At the DFT-PBEsol level, CuB2GeO6 [R-3] (on the lattice of CdB2GeO6) shows a D(E) averaged from about 0.2 eV below to about 0.2 eV above EF of 0.473 states/eV per atom, a spin polarization P close to the Fermi level of -99.91 % and a largest local spin magnetic moment μ_spin of 0.639 Bohr magnetons.
According to PET-OMAD-S (machine-learned potential), SrPtPb [P213, cubic] (+1.5% biaxial strain in the (001) plane) has a V/N of 29.8 Å^3/atom.
At the PET-OMat-S (machine-learned potential) level, Sr3CdSb2O9 [P-3m1, trigonal] (remark: without LO-TO splitting) shows a highest-frequency Γ mode without LO–TO splitting of 775 cm⁻¹.
According to DFT-PBEsol, TaPt2 [Immm, orthorhombic] has a V/N of 15.6 Å^3/atom. As measured, TaPt2 (Cmcm) has a volume of 15.90 Å³/atom (diffraction).
At the SG4 level, LaAg2O4 [I41/a, tetragonal] (+0.75% biaxial strain in the (001) plane) shows a strain energy of 0.636 meV per atom and an average in-plane stress (σxx + σyy)/2 (tensile > 0) of 1.227 GPa.
At the DFT (r2SCAN) level, Fe3Mo [Pm-3n, cubic] (remark: doubtful) shows a compression modulus of 199 GPa.
At the hybrid DFT (HSE06) level, BaPt2P [I41/amd] shows a formation energy of -1.08 eV per atom.
According to rVV10, Mn2Rh3Ge [P-3m1, trigonal] (at 9 GPa) (remark: doubtful: differences from other cells or methods may come from unequal k-meshes, smearings or other settings) has a spin-orbit-induced magnetic anisotropy energy (positive for an easy axis) of 0.024 meV per atom and a magnetocrystalline anisotropy energy per unit volume (positive values favor an easy axis) of 0.281 MJ/m³.
According to hybrid DFT (HSE06), CuZnS2O8 [C2/m, monoclinic] has a formation energy of -1.35 eV per atom.
According to r2SCAN+D3(BJ), Ta4Te7S [Pm] has a computed VBM–CBM gap of 0.00 eV.
According to DFT-PBEsol, Ni7Sn3 [C2/m, monoclinic] has a V/N of 13.0 Å^3/atom.
At the DFT-PBEsol level, FeMn2Si2 [Immm] (remark: without LO-TO splitting) shows a highest-frequency Γ mode without LO–TO splitting of 531 cm⁻¹.
According to hybrid DFT (HSE06), BaCa5O6 [C2/m, monoclinic] has a computed minimum vertical band gap of 4.859 eV.
According to DFT-PBEsol, TiMo5 [Cmmm, orthorhombic] has a Debye temperature (elastic) of 457.6 K.
According to SCAN, D03 Cu3Al (+1% uniaxial strain along [111]) has a D(E) averaged from about 0.2 eV below to about 0.2 eV above EF of 0.256 states/eV per atom and an average vF of 12.20 10⁵ m/s.
According to PET-OMat-S (machine-learned potential), Ti5W [Amm2] has a min. optical phonon freq. at Γ (imag. as negative) of 47.37 cm⁻¹.
According to hybrid DFT (HSE06), r-BN (+3% shear strain between [1-100] and [11-20]) has a computed VBM–CBM gap of 5.25 eV. In experiments on unstrained BN (3-layer polytype, R3m), the optical gap is 5.95 eV (8 K, micro-photoluminescence).
At the rev-vdW-DF2 level, Sb8SeS5 [C2/m] shows a formation energy of -0.22 eV per atom.
At the DFT-PBEsol level, MnFeCo2Pd6 [P21/m, monoclinic] (on the lattice of MnFeCo2Ni6) shows a mean distance to the closest neighbouring atom of 2.422 Å and a mean bond length between the Pd site and its 12 nearest neighbours of 2.476 Å.
According to HSE06+D3, C12Cl8N4S2 [C2/m, monoclinic] (at 2 GPa) has a distance from N to its farthest first-shell neighbor of 1.446 Å and a dilatation ΔV/V of -13.04 %.
According to PET-OMat-S (machine-learned potential), ScB6As7 [R3, rhombohedral] (on the lattice of AlB6As7) has a second-order elastic constant C44 of 54.57 GPa, a Poisson's ratio (Voigt–Reuss–Hill average) of 0.304, a longitudinal wave velocity of the polycrystalline aggregate of 6.276 km s⁻¹, a polycrystalline transverse sound velocity of 3.330 km s⁻¹ and a Debye temperature (elastic) of 447.2 K.
At the DFT (r2SCAN) level, ZnAuAg3 [P1, triclinic] shows a V/N of 16.7 Å^3/atom.
At the DFT (r2SCAN) level, ZrW2NbC4 [C2/m, monoclinic] shows a V/N of 11.2 Å^3/atom.
According to MACE-MPA-0 (machine-learned potential), Hf2Nb2CN [P3m1, trigonal] has a min. optical phonon freq. at Γ (imag. as negative) of 56.10 cm⁻¹.
According to hybrid DFT (HSE06), CsFeF6 [R-3, rhombohedral] (remark: doubtful: it includes the strain energy of another functional's geometry) has a formation energy of -2.12 eV per atom.
According to PET-OMat-S (machine-learned potential), Mg2Cd5Se2Te5 [R3m, rhombohedral] has a compression modulus of 37 GPa.
At the SevenNet-0 (machine-learned potential) level, Ca2GeO4 [P21/c] shows a VRH shear modulus G of 35.98 GPa, a Hill Young's modulus EH of 94.40 GPa, a Poisson's ratio (Voigt–Reuss–Hill average) of 0.312, a longitudinal wave velocity of the polycrystalline aggregate of 5.896 km s⁻¹, a polycrystalline transverse sound velocity of 3.084 km s⁻¹ and a Debye temperature (elastic) of 430.4 K.
According to DD-r2SCANH, ScAuV2O7 [C2, monoclinic] has a computed minimum vertical band gap of 3.739 eV.
According to DFT (r2SCAN), weberite-type Ag2Te2O7 (+1.5% biaxial strain in the (001) plane) has an average in-plane stress (σxx + σyy)/2 (tensile > 0) of 3.334 GPa.
At the DFT (r2SCAN) level, Ca2Cu6P5 [I4/mmm, tetragonal] (-0.8% biaxial strain in the (001) plane) shows a lattice parameter along the a axis of 3.959 Å, a unit cell dimension c of 24.62 Å, a volumetric mass density of 5.303 g/cc, a mean distance to the closest neighbouring atom of 2.427 Å, a shortest P–neighbor distance in the first coordination shell of 2.248 Å and a distance from P to its farthest first-shell neighbor of 2.379 Å. Experiment gives unstrained Ca2Cu6P5 (tetragonal, single and double Cu-P layers, I4/mmm) a = 4.017, c = 24.663 Å (300 K, powder XRD).
According to hybrid DFT (HSE06), BaS [Pm-3m] (at 1.5 GPa) has a computed minimum vertical band gap of 2.488 eV and an orientationally averaged effective hole mass (harmonic average) of 0.443 m0. As measured, BaS (NaCl type, Fm-3m) at ambient pressure has a smallest direct gap of 3.94 eV (single crystal, 2 K, direct gap at X point).
According to DFT-PBEsol, Lu2Si2O7 [Fd-3m, cubic] has a formation energy of -3.24 eV per atom.